Calculated properties

Task: estimate the HSE result for a neutral Hg-on-Li antisite in LiHg2AlSe4 in I-4 (40-atom cell).
Answer: computed largest energy gap near the Fermi level 1.589 eV and computed highest occupied to lowest unoccupied eigenvalue gap 0.000 eV

When undoped CuGaS2 (I-42d) is measured, the band gap is 2.5 eV (10 K, free-exciton photoluminescence).
Q: What does DD-RSH-CAM give for Ge substituting for S in chalcopyrite CuGaS2 in I-42d (1 in 16)?
A: The computed largest energy gap near the Fermi level is 0.764 eV and the computed highest occupied to lowest unoccupied eigenvalue gap is 0.000 eV.

Task: estimate the r²SCAN result for α-dipotassium tetrabromozincate.
Answer: computed largest energy gap near the Fermi level 4.360 eV and computed highest occupied to lowest unoccupied eigenvalue gap 4.360 eV

Task: estimate the GGA-PBEsol result for Mg4Sc4Sn4PN11 in P1, no. 1 (well-separated dopants).
Answer: computed largest energy gap near the Fermi level 1.562 eV and computed highest occupied to lowest unoccupied eigenvalue gap 1.562 eV

Q: What does HSE give for titanite-type CaGe2O5 in C2/c?
A: The computed largest energy gap near the Fermi level is 4.646 eV and the computed highest occupied to lowest unoccupied eigenvalue gap is 4.646 eV.

Task: estimate the DD-RSH-CAM result for MgZn2Se2Te in Imm2.
Answer: computed largest energy gap near the Fermi level 2.591 eV and computed highest occupied to lowest unoccupied eigenvalue gap 2.591 eV

Q: What does HSE give for Cd_Y in YPS (Y2Si2O7) in P21/m, no. 11 (1/8 substitution)?
A: The computed largest energy gap near the Fermi level is 5.753 eV, the computed highest occupied to lowest unoccupied eigenvalue gap is 0.276 eV, the net spin magnetic moment per cell is 1 μ_B and the largest on-site spin moment is 0.381 μ_B.

Experiment gives Ca3SiO (Imma) a band gap of 0.87 eV (powder, diffuse reflectance).
Q: What does HSE give for Ca3SiO in Imma, no. 74?
A: The computed largest energy gap near the Fermi level is 0.589 eV and the computed highest occupied to lowest unoccupied eigenvalue gap is 0.589 eV.

Q: What does HSE give for V_Se^0 in a sheet of bismuth selenide bromide (BiSeBr) (simulation box of 36 atoms)?
A: The computed largest energy gap near the Fermi level is 1.390 eV and the computed highest occupied to lowest unoccupied eigenvalue gap is 1.390 eV.

Q: What does HSE give for MgCoCrS4 in Imma, no. 74?
A: The computed largest energy gap near the Fermi level is 1.855 eV, the computed highest occupied to lowest unoccupied eigenvalue gap is 1.855 eV and the largest on-site spin moment is 2.892 μ_B.

Task: estimate the HSE result for Ga2AlSb3 in Cmc21, no. 36.
Answer: computed largest energy gap near the Fermi level 0.994 eV and computed highest occupied to lowest unoccupied eigenvalue gap 0.994 eV

Task: estimate the DD-r2SCANH result for Mg3CdZn2O6 in C222, no. 21.
Answer: computed largest energy gap near the Fermi level 4.472 eV and computed highest occupied to lowest unoccupied eigenvalue gap 4.472 eV

Task: estimate the DD-PBE0 result for Ag2HgSe2 in P-1, no. 2.
Answer: computed largest energy gap near the Fermi level 1.367 eV and computed highest occupied to lowest unoccupied eigenvalue gap 1.367 eV

Q: What does HSE give for RbTlC2O6 in R-3, no. 148?
A: The computed largest energy gap near the Fermi level is 3.377 eV and the computed highest occupied to lowest unoccupied eigenvalue gap is 3.377 eV.

Task: estimate the GGA-PBEsol result for V_O^0 (site 2 of 3) in RbSO2H in C2/m, no. 12 (simulation box of 40 atoms).
Answer: computed largest energy gap near the Fermi level 3.150 eV and computed highest occupied to lowest unoccupied eigenvalue gap 3.150 eV

Task: estimate the r²SCAN result for O_N in Li7AuN2 in Cmmm, no. 65 (1/12 substitution).
Answer: computed largest energy gap near the Fermi level 0.291 eV and computed highest occupied to lowest unoccupied eigenvalue gap 0.000 eV

Task: estimate the WC result for V_Si^0 (site 5 of 5) in GeSi5 in P-6m2, no. 187 (simulation box of 48 atoms) (remark: doubtful: the cell, or its vacuum, may be too small for this result).
Answer: computed largest energy gap near the Fermi level 0.209 eV and computed highest occupied to lowest unoccupied eigenvalue gap 0.209 eV

Measurements on Cd0.5Zn0.5S0.5Se0.5 (wurtzite, P63mc) find a band gap of 2.45 eV (film, 300 K, optical transmission).
Task: estimate the HSE result for Li_Cd (site 2 of 4) in CdZnSSe in R3m, no. 160 (1/12 substitution) (remark: doubtful: the cell isn't fully relaxed).
Answer: computed largest energy gap near the Fermi level 1.659 eV and computed highest occupied to lowest unoccupied eigenvalue gap 0.000 eV

Task: estimate the DD-r2SCANH result for Zn substituting for B in LiBC4N4 in P-43m (1 in 4) (remark: doubtful: the run may have ended in a false, metastable or unconverged electronic or spin state).
Answer: computed largest energy gap near the Fermi level 8.440 eV and computed highest occupied to lowest unoccupied eigenvalue gap 0.000 eV

Q: What does N12 give for Sn4Ge2S3Te3 in Pm, no. 6?
A: The computed largest energy gap near the Fermi level is 0.344 eV and the computed highest occupied to lowest unoccupied eigenvalue gap is 0.344 eV.

Q: What does HSE give for Fe_Al (site 2 of 2) in grossite monocalcium dialuminate (1/16 substitution)?
A: The computed largest energy gap near the Fermi level is 4.733 eV, the computed highest occupied to lowest unoccupied eigenvalue gap is 4.733 eV, the net spin magnetic moment per cell is 5 μ_B and the largest on-site spin moment is 3.953 μ_B.

Task: estimate the HSE result for Pb_V in cubic hafnium vanadate in Pa-3, no. 205 (1/8 substitution).
Answer: computed largest energy gap near the Fermi level 3.695 eV, computed highest occupied to lowest unoccupied eigenvalue gap 0.000 eV, net spin magnetic moment per cell 1 μ_B and largest on-site spin moment 0.153 μ_B

Q: What does HSE give for Fe_Ni in SrNi2F6 in P-31m, no. 162 (1/6 substitution) (remark: doubtful)?
A: The computed largest energy gap near the Fermi level is 3.598 eV.

Q: What does HSE give for V_Y^0 (site 2 of 2) in Y2In3Al3N8 in P-4, no. 81 (simulation box of 32 atoms)?
A: The computed largest energy gap near the Fermi level is 0.800 eV, the net spin magnetic moment per cell is 3 μ_B and the largest on-site spin moment is 0.591 μ_B.

Task: estimate the HSE result for InGaF6 in P-31c, no. 163.
Answer: computed largest energy gap near the Fermi level 6.886 eV and computed highest occupied to lowest unoccupied eigenvalue gap 6.886 eV

Task: estimate the RS-DDH result for Cr_Mo (site 3 of 4) in Mo2SSe3 in Pmm2, no. 25 (1/8 substitution).
Answer: computed largest energy gap near the Fermi level 0.873 eV and computed highest occupied to lowest unoccupied eigenvalue gap 0.873 eV

Task: estimate the r2SCAN+rVV10 result for Te_Ti in tetragonal lead(II) titanate in P4mm, no. 99 (1/8 substitution) (remark: doubtful: it relaxed to a cell whose proportions differ from the given one's by over 8%).
Answer: computed largest energy gap near the Fermi level 1.862 eV and computed highest occupied to lowest unoccupied eigenvalue gap 1.862 eV

Task: estimate the DD-RSH-CAM result for a neutral H interstitial in Ge3Si5 in P-4m2 (32-atom cell).
Answer: computed largest energy gap near the Fermi level 0.588 eV and computed highest occupied to lowest unoccupied eigenvalue gap 0.000 eV

Task: estimate the r2SCAN+D4 result for Te_Hg^0 in CsRbHgTe in F-43m, no. 216 (simulation box of 32 atoms).
Answer: computed largest energy gap near the Fermi level 1.661 eV and computed highest occupied to lowest unoccupied eigenvalue gap 0.000 eV

Q: What does PBEsol+SOC give for cubic double perovskite strontium aluminum tantalate?
A: The computed largest energy gap near the Fermi level is 3.555 eV and the computed highest occupied to lowest unoccupied eigenvalue gap is 3.555 eV.

Task: estimate the HSE result for S_i^0 in CuHgSI in Pna21, no. 33 (simulation box of 32 atoms).
Answer: computed largest energy gap near the Fermi level 1.615 eV and computed highest occupied to lowest unoccupied eigenvalue gap 1.615 eV

Task: estimate the r2SCAN+rVV10 result for InAl2N2P in Cm, no. 8.
Answer: computed largest energy gap near the Fermi level 0.501 eV and computed highest occupied to lowest unoccupied eigenvalue gap 0.501 eV